SCAN+rVV10 gives I replacing Se (ISe) in CdI2-type HfSe$_{2}$ (1 out of 18) a substitutional energy of 0.57 eV.
DFT-HSE06 predicts that an Ag$_{2}$SnTe$_{3}$(100) slab [Cmc2$_{1}$, no. 36] (20.2 Å thick layer) has a calculated min. direct gap of 0.965 eV.
PET-OMat-S (machine-learned potential) gives the (101) surface of Ir3Ge [I4/mcm] (6.6 Å film) a surface energy σ of 1.75 J m⁻².
r²SCAN+rVV10 gives a sheet of W2SeTe3 [P21/m] (2 layers) an EA of 3.61 eV.
DFT-PBEsol gives Ga$_{4}$SbAs$_{3}$ [Cm, no. 8] a mixing energy relative to GaAs and GaSb in the P63mc structure of 25.61 meV per atom.
r²SCAN+SOC gives a SrIn$_{5}$(10$\bar{1}$0) slab [P6/mmm, no. 191] (9.0 Å thick layer) a calculated bandgap energy of 0.00 eV.
DFT-r2SCAN predicts that Pb replacing Ir ($\mathrm{Pb_{Ir}}$) in L10 VIr [P4/mmm, no. 123] (1 out of 16) has a lattice constant a of 2.741 Å, a lattice parameter c of 3.698 Å, an average distance from the dopant site to its 12 nearest neighbors of 2.812 Å and a relative change in volume per atom of 1.851 %.
HISS predicts that a (311)-oriented slab of PtAl$_{2}$ (approximately 7 Å thick, with Ni on the outermost Al sites) has a calculated bandgap energy of 0.00 eV.
WC gives Zn substituting for Al in AgAlGeO4 [I-4] (1 in 5) a cell spin magnetic moment of 1 μB and a highest spin magnetic moment among all atomic sites of 0.112 μB.
r²SCAN+D3(BJ) predicts that a 2D sheet of CdI$_{2}$ [R$\bar{3}$m, no. 166] (2-layer slab) has an ionization energy of 6.62 eV.
optB86b-vdW gives Sc$_{3}$RhAl$_{3}$Sn$_{2}$ [P$\bar{6}$2m, no. 189] (remark: doubtful) a DOS within ~0.2 eV of E$_{F}$ of 0.314 states/eV per atom.
DFT-r2SCAN gives TiMoN [P4/nmm] a volume of 11.8 A^3/atom.
DFT-PBEsol predicts that a neutral Ba vacancy (VBa) (next to 4 Pd and 8 Sn) in Ba$_{2}$PdSn$_{3}$ [Fmmm, no. 69] (calculated in a cell of 24 atoms) has a DOS within ~0.4 eV of E$_{F}$ of 0.573 states/eV per atom.
DFT-PBEsol gives Ca$_{2}$SiGeO$_{6}$ [Fm$\bar{3}$m, no. 225] an electron effective mass of 0.30 mₑ.
HSE06+D3(BJ) gives Br substituting for O in AgNCO [P21/m] (1 in 8) (remark: doubtful: it includes the strain energy of another functional's geometry) a substitutional energy of 0.91 eV.
DFT-HSE06 predicts that CN [Pnnm, no. 58] has a calculated largest E$_{g}$ near the Fermi energy of 5.373 eV and a calculated occupied-unoccupied gap of 5.373 eV.
PET-OMat-S (machine-learned potential) gives a neutral Ti vacancy in TiNbAlN [P-6m2] (32-atom cell, from the pure elements) an E$_{form}$ of 3.04 eV.
WC gives the (001) surface of Ni5SnAs2 [Immm] (16.7 Å film) (remark: doubtful: it includes the strain energy of another functional's geometry) a surface energy σ of 1.42 J m⁻².
DFT-r2SCAN gives B$_{2}$CS [I$\bar{4}$2d, no. 122] a volume of 8.8 A^3/atom.
BLYP gives a Pt$_{3}$Pd$_{2}$Zn$_{4}$(10$\bar{1}$0) slab [P$\bar{3}$m1, no. 164] (11.1 Å thick layer) (remark: doubtful: it includes the strain energy of another functional's geometry) a surface energy σ of 1.10 J m⁻².
rev-vdW-DF2 gives a (11$\bar{2}$0)-oriented slab of PdSe (approximately 11 Å thick, with Te on the outermost Se sites) a WF of 4.96 eV.
DFT-r2SCAN gives a Be substitutional (BeAl) in Al [I4/mmm, no. 139] (1 out of 36) a DOS within ~0.4 eV of E$_{F}$ of 0.331 states/eV per atom.
DFT-PBEsol gives CsReF$_{6}$ [R$\bar{3}$, no. 148] a lattice constant a of 8.045 Å and a lattice parameter c of 8.049 Å. In experiments on it, a = 7.853, c = 8.14 Å (diffraction).
DFT-r2SCAN predicts that a (110)-oriented slab of Sc$_{3}$BC$_{3}$ (~12 Å thick, indexed on the ordered crystal's axes, outermost Sc replaced by Zr) has a calculated bandgap energy of 0.00 eV.
DFT-PBEsol predicts that Zr$_{5}$Sb$_{3}$Se [P6$_{3}$/mcm, no. 193] has a DOS within ~0.4 eV of E$_{F}$ of 0.580 states/eV per atom.
DFT-r2SCAN gives Rb$_{2}$ZrCl$_{6}$ [I4/m, no. 87] a bulk modulus K of 13 GPa.
PET-MAD-S 1.6 (machine-learned potential) predicts that Mg$_{3}$Y$_{3}$IrZn$_{2}$ [P$\bar{6}$2m, no. 189] has a stiffness matrix element C44 of 42.74 GPa, a ν$_{H}$ of 0.342, a longitudinal sound velocity v$_{l}$ (polycrystalline) of 3.884 km/s, a v$_{t}$ (polycrystal) of 1.903 km/s and a Θ$_{D}$ (elastic) of 227.0 K.
GAM gives CaIn$_{2}$S$_{4}$ [I422, no. 97] a hole effective mass (harmonic mean over directions) of 0.865 mₑ.
r²SCAN+SOC gives Ba replacing Ca (BaCa) in Ca$_{2}$PtNi$_{3}$ [R$\bar{3}$m, no. 166] (1 out of 8) a DOS within ~0.4 eV of E$_{F}$ of 0.733 states/eV per atom.
DFT-r2SCAN gives In substituting for Ga (5-fold site) in Ca2CuGa3Al4 [C222] (1 in 9) a DOS within ~0.4 eV of E$_{F}$ of 0.251 states/eV per atom.
SevenNet-0 (machine-learned potential) gives α″-Fe$_{8}$N (remark: doubtful: it relaxed to a cell whose proportions differ from the given one's by over 8%) an enthalpy of formation of -0.05 eV atom⁻¹. As measured, Fe8N (phase not stated) has a formation enthalpy of -11.286 kJ/mol, or -0.012997 eV/atom (298 K).
r²SCAN+rVV10 predicts that a 2D sheet of Co$_{2}$TeO$_{3}$Cl$_{2}$ [P2$_{1}$/m, no. 11] (2-layer slab) has a magnetic moment of 0.75 μB per atom.